DFT results

| compound | space group | system | functional | remark | result | experiment |
|---|---|---|---|---|---|---|
| Na2BiInS4 | P2/m | keeping the Na2BiInSe4 lattice | PBEsol | - | calculated band gap 1.0 eV | - |
| rhombohedral Bi | R-3m | - | PBEsol | - | density of states within about 0.2 eV of the Fermi level 0.114 states/eV per atom; shear modulus (Hill average) 14.59 GPa; Young's modulus (Hill average) 38.93 GPa; elastic constant C11 77.07 GPa; elastic constant C12 30.34 GPa; elastic constant C13 27.30 GPa | shear modulus = 12 GPa (cast), Young's modulus = 32 GPa (in tension), C11 = 63.7 GPa (single crystal, 295 K), C12 = 24.7 GPa (301 K), C13 = 24.4 GPa (295 K, quoted from Pace et al.) |
| TaPdAl | I4mm | - | HSE06 | - | energy of formation -0.7 eV per atom | - |
| CsCo2P2 | I4/mmm | uniaxially strained by -1.6% along [001] | GAM | - | density of states within about 0.2 eV of the Fermi level 0.663 states/eV per atom; energy relative to the unstrained cell 1.297 meV/atom; uniaxial stress, positive in tension -1.116 GPa | - |
| ordered Ta0.5Nb0.5N | Pmm2 | - | PBEsol | - | volume 11 Å³ per atom | - |
| AuCuGa2O4 | P-6m2 | - | HSE06 | - | elastic Debye temperature 405.4 K | - |
| La4Zr | R-3m | 2 GPa | PBEsol | - | lowest optical phonon at the zone centre (negative if imaginary) 27.32 cm⁻¹ | - |
| Ag2In | Pmmn | - | LDA | - | calculated band gap 0.0 eV | - |
| Cd2Hg2SeSTe2 | Pm | - | r2SCAN | - | energy of formation -0.4 eV per atom | - |
| CaNb2Pt2 | I4/mmm | - | HSE06 | - | lowest optical phonon at the zone centre (negative if imaginary) 70.97 cm⁻¹ | - |
| CaIrO3-type MgGeO3 | - | - | HSE12 | - | calculated smallest direct gap 5.300 eV | MgGeO3 (Pbca): optical gap = 5.68 eV (polycrystal, 295 K, diffuse reflectance) |
| Zr2WSi2 | P4/mbm | - | PBEsol | - | elastic constant C33 262.4 GPa; elastic constant C44 145.8 GPa; Poisson's ratio (Hill average) 0.229; longitudinal speed of sound in a polycrystal 6.409 km/s; transverse speed of sound in a polycrystal 3.797 km/s; elastic Debye temperature 490.1 K | - |
| Ag2HgGeSe2Te2 | Fmm2 | - | PBEsol | - | bulk modulus 50 GPa | - |
| Ga3AlSeTe3S2 | Cm | - | HSE06 | - | calculated band gap 0.7 eV | - |
| MgLaNi2P2 | P-3m1 | -1.5% biaxial strain in the (11-20) plane | r2SCAN | - | volume 16 Å³ per atom | - |
| Li2CaSiS4 | I-42m | - | HISS | - | calculated band gap 4.2 eV | - |
| tetragonal scheelite BiVO4 | - | (110)-plane biaxial strain: -3% | PBEsol | - | energy relative to the unstrained cell 15.05 meV/atom; mean in-plane stress, positive in tension -6.269 GPa | - |
| MnCo2In3 | Cmmm | - | LDA | - | density of states within about 0.2 eV of the Fermi level 0.854 states/eV per atom; spin polarisation near the Fermi level -48.91 %; largest spin moment on one atom 2.975 μB | - |
| CdZn6Se7 | R3m | - | r2SCAN | - | bulk modulus 63 GPa | - |
| CsLi2RhCl6 | R-3 | 6 GPa | r2SCAN | without LO-TO splitting | top optical phonon 392 cm⁻¹ | - |
| KSnH | Ama2 | - | r²SCAN0 | - | calculated band gap 1.7 eV | - |
| MnRu3Ga2 | P-3m1 | - | SevenNet-0 (machine-learned potential) | - | lowest optical phonon at the zone centre (negative if imaginary) 86.43 cm⁻¹ | - |
| RuCo2NiSi8 | P4/mmm | (001)-plane biaxial strain: +3% | r2SCAN | - | lattice constant a 5.506 Å; lattice constant c 5.302 Å; density 5.189 g/cm³; mean distance to the nearest neighbour 2.340 Å; shortest distance from Ni to its first shell of neighbours 2.342 Å; longest distance from Ni to its first shell of neighbours 2.342 Å | - |
| K2LiScBr6 | I4/m | - | PET-OMat-S (machine-learned potential) | - | energy of formation -1.8 eV per atom | - |